tetragonal Sr2HfTiO6 (I4/m) by PBEsol → formation energy -3.33 eV/atom
AlGa3As4 (Cm) by SCAN (remark: doubtful: it includes the strain energy of another functional's geometry) → formation energy -0.42 eV/atom
γ-TiCu (P4/nmm) by PBEsol → formation energy -0.14 eV/atom [observed: formation enthalpy -22.2 kJ/mol, or -0.115 eV/atom (powder, calorimetry)]
FeB-type TiB by rev-vdW-DF2 (remark: doubtful: it includes the strain energy of another functional's geometry) → formation energy -0.84 eV/atom [observed: formation enthalpy -158.8 kJ/mol (literature value)]
orthorhombic Hf2ZrSnO8 (Pmmm) by r2SCAN+rVV10 (remark: doubtful: it includes the strain energy of another functional's geometry) → formation energy -3.41 eV/atom
trigonal Cu5ZnS4Te2 (P3m1) by PBE+D4 (remark: doubtful: it includes the strain energy of another functional's geometry) → formation energy -0.24 eV/atom
rhombohedral GaInO3 (R-3) by MACE-MPA-0 (machine-learned potential) → formation energy -1.84 eV/atom
monoclinic ZrTi2SnTe8 (P2/m) by r2SCAN (remark: doubtful: it includes the strain energy of another functional's geometry) → formation energy -0.65 eV/atom
Si3As4 (P31c) by PW91 (remark: doubtful: it includes the strain energy of another functional's geometry) → formation energy 0.11 eV/atom
Bi2Te3 (R-3m) by PBE+D3(BJ) → formation energy -0.23 eV/atom [observed: formation enthalpy -17.9 kcal/mol, or -0.155 eV/atom (298 K, EMF)]
Zr2Ga (I4/mcm) by LDA (remark: doubtful: it includes the strain energy of another functional's geometry) → formation energy -0.50 eV/atom [observed: formation enthalpy -160.2 kJ/mol, or -0.5535 eV/atom (powder, high-temperature direct synthesis calorimetry)]
tetragonal LaCeO2Te (I4mm) by MACE-MPA-0 (machine-learned potential) → formation energy -3.03 eV/atom
monoclinic SrPbZrTiO6 (Pm) by SevenNet-l3i5 (machine-learned potential) → formation energy -2.77 eV/atom
trigonal HfSSe (P3m1), 2D slab, 1-layer slab by LDA (remark: doubtful: it includes the strain energy of another functional's geometry) → formation energy -1.48 eV/atom
rhombohedral Li2Sc2Te3Se (R3m) by PET-OMat-S+D3(BJ) (machine-learned potential) → formation energy -1.00 eV/atom
monoclinic LiCo2GaO4 (C2/m) by PBEsol → formation energy -1.12 eV/atom
TiWAlC (P-3m1) by PET-OMat-S (machine-learned potential) → formation energy -0.41 eV/atom
trigonal Ge2Sc2S5 (P-3m1), 2D slab, 1-layer slab by LAK (remark: doubtful: it includes the strain energy of another functional's geometry) → formation energy -1.18 eV/atom
tetragonal SrMgScCd (P4mm) by LDA → formation energy -0.16 eV/atom
Bi2Te3-type In2Te3 by PBE → formation energy -0.25 eV/atom [observed: In2Te3 (cubic, F-43m): formation enthalpy -191.6 kJ/mol (298 K)]
orthorhombic CuInHfO4 (Imma) by MACE-MPA-0 (machine-learned potential) (remark: doubtful: the cells may differ in a second way, such as a distortion that only some of them made, so their differences needn't come from the stated change) → formation energy -2.10 eV/atom
InGaB6Sb8 (Amm2) by PBE → formation energy 0.40 eV/atom
monoclinic Be2BrCl3 (Cm) by LDA (remark: doubtful: it includes the strain energy of another functional's geometry) → formation energy -1.53 eV/atom
CuPt-ordered InAlP2 (R3m) by PBEsol → formation energy -0.38 eV/atom
orthorhombic CdZnO2 (Pmc21) by PBE → formation energy -1.21 eV/atom
TiSnS4 (Imma) by LDA (remark: doubtful: it includes the strain energy of another functional's geometry) → formation energy -0.88 eV/atom
monoclinic GeSiO4 (P21) by SevenNet-0 (machine-learned potential) → formation energy -2.25 eV/atom
Bi2Sb2Se3Te3 (Pm) by PET-OMat-S+D3(BJ) (machine-learned potential) → formation energy -0.23 eV/atom
SnSi (P63mc) by LAK → formation energy 0.20 eV/atom
anti-NiAs-type NbN by LDA → formation energy -1.57 eV/atom [observed: NbN (phase not stated): formation enthalpy -56.2 kcal/mol (298 K)]
monoclinic Ta2NbCo8Al (C2/m) by PBEsol → formation energy -0.30 eV/atom
triclinic MnS2 (P-1), 2D slab, 1-layer slab by PBE (remark: doubtful: it includes the strain energy of another functional's geometry) → formation energy -0.59 eV/atom